First-principles data

## Ti₅RhAl₁₀ in P4mm, no. 99
PET-OMat-S (machine-learned potential) results
wavenumber of the lowest-lying optical phonon at the Brillouin zone centre (negative if imaginary): 83.17 cm⁻¹

## NbP in I4₁md, no. 109, -1% equibiaxial strain in (001)
GGA-PBEsol results
mean atomic volume: 15.4 Å^3/atom

## SrHfBi₂Sb₄ in P4/mmm, no. 123, P = 1 GPa
GGA-PBE results
calculated bandgap: 0.00 eV

## CoAg in R3̄m, no. 166
optB88-vdW results
N(E) within ~0.2 eV of EF: 1.122 states/eV per atom
average Fermi velocity: 3.220 10⁵ m/s
spin polarization around the Fermi energy: -73.60 %
largest local magnetic moment (spin contribution): 1.733 Bohr magnetons

## SrTiO₃ in Amm2, no. 38
GW (G₀W₀@PBE) results
calculated bandgap: 3.57 eV
measured: SrTiO3 (Pm-3m): band gap 3.2 eV (bulk)

## Pb₃Si₃N₈ in Pm, no. 6
PET-OMat-S (machine-learned potential) results
formation enthalpy: 0.12 eV/atom

## ordered GaTe₀.₂₅Se₀.₇₅ in P3m1, no. 156, +2.4% strain along [112̄0], no Poisson relaxation
SevenNet-l3i5+D3(BJ) (machine-learned potential) results
remark: without LO-TO splitting
highest optical phonon frequency at Γ: 268 cm⁻¹

## Cu2Se in Cmcm
r²SCAN results
mean atomic volume: 17.8 Å^3/atom
measured: Cu2Se (F-43m): volume 16.60 Å³/atom (diffraction)

## K₂PdF₄ in I4/mmm, no. 139
GGA-PBE results
N(E) within ~0.2 eV of EF: 0.250 states/eV per atom

## NbSiC₂ in P4̄m2, no. 115
SevenNet-l3i5 (machine-learned potential) results
formation enthalpy: 0.04 eV/atom

## Te-I, +3.6% uniaxial deformation along [0001]
PET-MAD-S 1.6 (machine-learned potential) results
remark: without LO-TO splitting
highest optical phonon frequency at Γ: 134 cm⁻¹
measured: unstrained Te (P3221): highest zone-centre phonon 141 cm⁻¹ (Raman at room temperature)

## tetragonal perovskite LiLaTi₂O₆
MACE-MPA-0 (machine-learned potential) results
elastic constant C44: 72.86 GPa

## BaLaBiCl8 in C2, +2% uniaxial strain along [010], other dimensions held
vdW-DF-C09 results
remark: doubtful
average electron effective mass: 1.10 m0

## 2H-CuGaO₂ in P6₃/mmc, no. 194, +3% equibiaxial strain in (0001)
r²SCAN+D3(BJ) results
mean atomic volume: 11.3 Å^3/atom
measured: unstrained CuGaO2 (R-3m): volume 11.32 Å³/atom (diffraction)

## ErNb in P6̄m2, no. 187
GGA-PBEsol results
N(E) within ~0.2 eV of EF: 3.857 states/eV per atom
average Fermi velocity: 1.163 10⁵ m/s
spin polarization around the Fermi energy: -65.70 %
largest local magnetic moment (spin contribution): 2.494 Bohr magnetons

## AlB₅N₆ in Cm, no. 8
LDA results
hole eff. mass (directional harmonic avg.): 0.965 m0

## ordered Zr₀.₅Ti₀.₅TaSi in Amm2, no. 38, P = 3 GPa
r²SCAN results
calculated bandgap: 0.00 eV

## BaTiO₃ in I4/m, no. 87
GGA-PBE results
remark: doubtful
hole eff. mass (directional harmonic avg.): 2.526 m0

## ordered CuIn₀.₅Al₀.₅O₂ in Imm2, no. 44, -3% equibiaxial strain in (100)
GGA-PBEsol results
maximum first-shell bond length around indium: 2.141 angstrom
strain perpendicular to the (100) plane: 2.976 %

## Ti3VS8 in P2/m
PBE+D3(BJ) results
ρ_calc: 3.577 g cm⁻³
average nearest-neighbor distance ⟨dNN⟩: 2.389 angstrom
cell parameter a: 5.741 angstrom
cell length b: 3.313 angstrom
c lattice constant: 11.01 angstrom
β (conventional cell): 90.00 deg

## InAlPAs in R3m, -2% biaxial strain in the (10-10) plane
GGA-PBEsol results
strain energy: 8.119 meV/atom
mean in-plane stress (negative in compression): -2.726 GPa

## In₂BP₃ in P3m1, no. 156
PET-OMAD-S (machine-learned potential) results
remark: without LO-TO splitting
highest optical phonon frequency at Γ: 705 cm⁻¹

## ordered Ta₀.₅Nb₀.₅P in P6̄m2, no. 187
LDA results
formation enthalpy: -1.08 eV/atom

## ordered Ga₀.₈Al₀.₂P in I4̄, no. 82, using the Ga₄AlAs₅ cell parameters
GGA-PBEsol results
calculated direct band gap: 1.120 eV